Simulation summary

| compound | space group | system | functional | remark | result | observed |
|---|---|---|---|---|---|---|
| Cd3In2GeO8 | Cm | - | MACE-MPA-0 (machine-learned potential) | - | Voigt–Reuss–Hill shear modulus 26.72 GPa; E_Hill 74.32 GPa; Voigt-Reuss-Hill Poisson ratio ν_VRH 0.391; polycrystalline longitudinal elastic wave velocity vl 4.816 km s⁻¹; speed of sound (shear waves, polycrystal) 2.041 km s⁻¹; θD from the mean sound velocity 283.8 K | - |
| ordered In0.5Ga0.5AlO3 | R3 | at p = 7.5 GPa | DFT (PBEsol) | - | relative volume variation -3.313 % | - |
| Sb | Pm-3m | - | LAK | doubtful | near-Fermi-level density of states (DOS, window half-width ≈ 0.2 eV) 0.435 states/eV per atom | - |
| HgSiCSe | - | 2D form, isotropic in-plane strain of +1.5% | DFT (PBE) | without LO-TO splitting | ω_max(Γ) 758 cm^-1 | - |
| WTaRh3Al7 | P312 | - | DFT-LDA | doubtful | near-Fermi-level density of states (DOS, window half-width ≈ 0.4 eV) 0.660 states/eV per atom | - |
| CaPbSn2O6 | Pmm2 | at p = 2.5 GPa | DFT-LDA | - | electron effective mass m* 0.23 m_e | - |
| ordered W0.5Mo0.5GeSi | Cm | - | SevenNet-l3i5 (machine-learned potential) | without LO-TO splitting | ω_max(Γ) 424 cm^-1 | - |
| Nb6PtAu | Pm-3 | - | MACE-MPA-0 (machine-learned potential) | - | average volume per atom 17.7 A^3/atom | - |
| CsMn2P2 | I4/mmm | under biaxial strain of +1.6% in the (001) plane | DFT-LDA | - | near-Fermi-level density of states (DOS, window half-width ≈ 0.2 eV) 0.651 states/eV per atom; spin polarisation near the Fermi level -70.24 %; largest on-site spin moment 1.933 Bohr magnetons; strain energy Es 4.512 meV per atom; mean biaxial stress (tension positive) 1.989 GPa | unstrained CsMn2P2 (I4/mmm): ordered moment = 2.94 μB (for Mn, 3.5 K, neutron powder diffraction) |
| HfSSe | P3m1 | +3% [0001] uniaxial strain | PBE0@PBE | - | calculated direct band gap 3.196 eV | - |
| ordered Sn0.5Si0.5O2 | Cmmm | - | DFT (PBEsol) | - | minimum optical phonon frequency ω_min at the Γ point (imaginary modes negative) 135.0 cm^-1; mean high-frequency relative permittivity 4.078; n∞ (orientational average) 2.019 | - |
| Mo2SSe3 | P-3m1 | P-3m1 order with 20% unlike pairs | PBE+D3(BJ) | - | mass density 6.679 g/cm3; mean NN distance 2.486 Å; a 3.244 Å; unit cell dimension c 25.15 Å | - |
| CoCu | P-6m2 | (11-20) plane strained biaxially by -2.4%, remaining dimensions unchanged | r2SCAN meta-GGA | - | net magnetic moment μ 0.87 Bohr magnetons per atom | - |
| CuZnO2 | P3m1 | - | DFT (PBEsol) | - | elastic modulus C33 218.8 GPa; elastic modulus C44 19.00 GPa | - |
| LaCo2Si | R-3m | - | PET-OMat-S (machine-learned potential) | - | K0 80 GPa | - |
| BeZnS2 | R3m | under biaxial strain of +1% in the (0001) plane | DFT (PBEsol) | - | electron effective mass m* 0.41 m_e | - |
| rhombohedral BaTiO3 | R3m | - | GW (G0W0@PBE) | - | calculated bandgap 3.80 eV | BaTiO3 (P4mm): band gap = 3.2 eV |
| MoGeSi | I4mm | - | PET-OMat-S (machine-learned potential) | without LO-TO splitting | ω_max(Γ) 336 cm^-1 | - |
| STO | P4mm | - | DFT (PBE) | - | formation energy from the elements -3.12 eV per atom | SrTiO3 (perovskite, Pm-3m): formation enthalpy = -397 kcal/mol (298 K) |
| Cd2AsI | P3m1 | - | PET-OMAD-S+D3(BJ) (machine-learned potential) | - | minimum optical phonon frequency ω_min at the Γ point (imaginary modes negative) 36.07 cm^-1 | - |
| Ge2SbGaTe5 | P3m1 | +0.8% biaxial strain in the (0001) plane | DFT (PBE) | - | calculated bandgap 0.00 eV | - |
| TiIrPd2Si4 | Pm | - | DFT (PBEsol) | - | shortest Ti–neighbor distance in the first coordination shell 2.502 Å; distance from titanium to the furthest atom in its first coordination sphere 2.502 Å | - |
| cadmium metastannate | C2/m | under biaxial strain of -2% in the (010) plane | DFT (PBE) | - | a 13.69 Å; b-axis lattice constant 3.381 Å; unit cell dimension c 6.368 Å; mass density 6.524 g/cm3; mean NN distance 2.057 Å; shortest Cd–neighbor distance in the first coordination shell 2.145 Å | unstrained CdSnO3 (perovskite type, Pnma): density = 7.615 g/cm³ (X-ray cell volume) |
| HfFe6Ge6 | P6/mmm | - | DFT (PBE) | - | average volume per atom 13.8 A^3/atom | volume = 13.47 Å³/atom (diffraction) |